DFT results

KAl2VO6 in C2/c
functional: r²SCAN
volume per atom: 13.6 A^3/atom

Sn2VI6 in C2/m
functional: r2SCAN+U+rVV10
volume per atom: 38.4 A^3/atom

Rh8PdPt2 in C2/m
functional: r²SCAN
volume per atom: 14.1 A^3/atom

HfZr2Pt4Sb4 in I-42m
functional: r²SCAN
volume per atom: 23.1 A^3/atom

ScNb5 in Cmmm
functional: r²SCAN
volume per atom: 18.8 A^3/atom

Ca2O(OH)2 in P-3m1
functional: r2SCAN+rVV10
volume per atom: 11.7 A^3/atom

Sr2Ca3Mg4 in P-3m1
functional: r²SCAN
volume per atom: 35.4 A^3/atom

ZrRe2 in P63/mmc
functional: r²SCAN
volume per atom: 17.4 A^3/atom

RbSF5 in Pnma
functional: r²SCAN
volume per atom: 16.4 A^3/atom
experimental value: volume 16.86 Å³/atom (diffraction)

ScMgAu2Zn2 in P-3m1
functional: r²SCAN
volume per atom: 17.5 A^3/atom

Na3PmDy2Te6 in C2/m
functional: r2SCAN+rVV10
volume per atom: 31.4 A^3/atom

Zr3Co7Ni2 in R-3m
functional: r²SCAN
volume per atom: 13.3 A^3/atom

MgPd5 in C2/m
functional: r²SCAN
volume per atom: 15.1 A^3/atom

CsIn2PuCl6 in C2
functional: r2SCAN+U
volume per atom: 38.1 A^3/atom

Ta5Te8 in C2/m
functional: r2SCAN+rVV10
volume per atom: 25.6 A^3/atom

MgGeP in P-3m1
functional: r²SCAN
volume per atom: 22.5 A^3/atom